Within r2SCAN, Ni2MnAl [Fm-3m] is found to have a net magnetic moment of 1.20 μB per atom.
Within r2SCAN+U, FeRbF3 [Cmmm] is found to have a net magnetic moment of 0.00 μB per atom. Measurements on FeRbF3 (phase not stated) find a saturation moment per atom of 0.103 μB (1.46 K, weak spontaneous moment).
Within r2SCAN, BeMn2Ti [Fm-3m] is found to have a net magnetic moment of 0.96 μB per atom.
Within r2SCAN, Cu2Ni7O9 [I4/mmm] is found to have a net magnetic moment of 0.00 μB per atom.
europium iron arsenide (EuFe2As2) [I4/mmm] was studied in r2SCAN, where its net magnetic moment equals 0.00 μB per atom. When EuFe2As2 (Fmmm) is measured, the saturation moment per atom is 1.4 μB (in a saturating field, along c, 2 K, SQUID magnetometry).
Within r2SCAN, half-Heusler PdMnTe is found to have a net magnetic moment of 0.00 μB per atom.
Within r2SCAN, barium aluminum oxide (BaAl2O4) [P6_322] is found to have a net magnetic moment of 0.00 μB per atom.
Within r2SCAN, Zn2Lu3P3O2 [P3m1] is found to have a net magnetic moment of 0.00 μB per atom.
Co2O5P [I4_1/amd] was studied in r2SCAN, where its net magnetic moment equals 0.00 μB per atom.
Within r2SCAN+U, VCrO3 [R3c] (remark: the magnetic order is undecided) is found to have a net magnetic moment of 0.00 μB per atom.
BaLaMgO5B [P4bm] was studied in r2SCAN, where its net magnetic moment equals 0.00 μB per atom.
Within r2SCAN, Co3Ti [Fm-3m] is found to have a net magnetic moment of 1.14 μB per atom.